{"formula": "NbVO5", "sg": "Pnma", "case": "C substituting for O (site 3 of 4), 1 in 20", "xc": "HSEsol", "theoretical widest gap near the Fermi level [eV]": 2.077, "theoretical gap between filled and empty levels [eV]": 2.077, "net spin moment of the cell [μB]": 2, "largest spin moment on one atom [μB]": 0.882}
{"formula": "CsHPtF6", "sg": "C2", "case": "neutral F vacancy (site 3 of 3), 36-atom cell", "xc": "HISS", "remark": "doubtful", "theoretical widest gap near the Fermi level [eV]": 3.510}
{"formula": "Zn3HgTe4", "sg": "#160", "xc": "HISS", "theoretical widest gap near the Fermi level [eV]": 1.614, "theoretical gap between filled and empty levels [eV]": 1.614}
{"formula": "GeGa4Se7", "sg": "#7", "case": "V_Se^{0} center (site 6 of 7), 48-atom cell", "xc": "SG4", "theoretical widest gap near the Fermi level [eV]": 1.145, "theoretical gap between filled and empty levels [eV]": 1.145}
{"formula": "In6As5Sb", "sg": "#115", "xc": "HSE06", "theoretical widest gap near the Fermi level [eV]": 0.308, "theoretical gap between filled and empty levels [eV]": 0.308}
{"formula": "BiScSb2Se6", "case": "V_Sb^{0} center (6-fold site) in a sheet, 20-atom cell", "xc": "LDA", "theoretical widest gap near the Fermi level [eV]": 0.799, "theoretical gap between filled and empty levels [eV]": 0.000}
{"formula": "In7P3As4", "sg": "#146", "case": "Te_As center (site 2 of 2), 1 in 8", "xc": "HSE06", "theoretical widest gap near the Fermi level [eV]": 0.620, "theoretical gap between filled and empty levels [eV]": 0.000}
{"formula": "Cu3PSe4", "sg": "#121", "case": "Sn_P center, 1 in 5", "xc": "HSE06", "theoretical widest gap near the Fermi level [eV]": 0.812, "theoretical gap between filled and empty levels [eV]": 0.000, "observed": "Cu3PSe4 (Pmn21): optical gap 1.4 eV (at room temperature, by diffuse reflectance, on a powder)"}
{"formula": "Sb2AsSe2", "sg": "#12", "case": "P_Sb center (3-fold site), 1 in 12", "xc": "HSE06+D3(BJ)", "theoretical widest gap near the Fermi level [eV]": 0.403, "theoretical gap between filled and empty levels [eV]": 0.403}
{"formula": "Bi2SrO6", "sg": "#162", "case": "Mg_Bi center, 1 in 6", "xc": "SCAN+rVV10", "theoretical widest gap near the Fermi level [eV]": 1.188, "theoretical gap between filled and empty levels [eV]": 1.188, "observed": "undoped Bi2SrO6 (P-31m): optical gap 2.0 eV (diffuse reflectance)"}
{"formula": "SnMo2WS8", "sg": "#187", "case": "V_S^{0} center (site 1 of 4), 48-atom cell", "xc": "HISS+SOC", "theoretical widest gap near the Fermi level [eV]": 0.631, "theoretical gap between filled and empty levels [eV]": 0.631}
{"formula": "BiLa2O5", "sg": "#5", "xc": "HSE06", "theoretical widest gap near the Fermi level [eV]": 2.135, "theoretical gap between filled and empty levels [eV]": 2.135}
{"formula": "ZrTeSe4", "sg": "#10", "case": "Hf_Zr center, 1 in 4", "xc": "r2SCAN+D3(BJ)", "theoretical widest gap near the Fermi level [eV]": 0.938, "theoretical gap between filled and empty levels [eV]": 0.938}
{"formula": "Hf4CaSr3O12", "sg": "#6", "case": "Sc_Hf center (site 2 of 2), 1 in 8", "xc": "HSE06", "theoretical widest gap near the Fermi level [eV]": 5.493, "theoretical gap between filled and empty levels [eV]": 0.310, "net spin moment of the cell [μB]": 1, "largest spin moment on one atom [μB]": 0.317}
{"formula": "MnLi2F5", "sg": "#15", "case": "V_Mn^{0} center, 32-atom cell", "xc": "r2SCAN+rVV10", "theoretical widest gap near the Fermi level [eV]": 1.303, "theoretical gap between filled and empty levels [eV]": 1.303}
{"formula": "SnHf2GeO8", "sg": "#35", "case": "Ge_Sn^{0} center, 48-atom cell", "xc": "DD-r2SCANH+SOC", "theoretical widest gap near the Fermi level [eV]": 5.240, "theoretical gap between filled and empty levels [eV]": 5.240}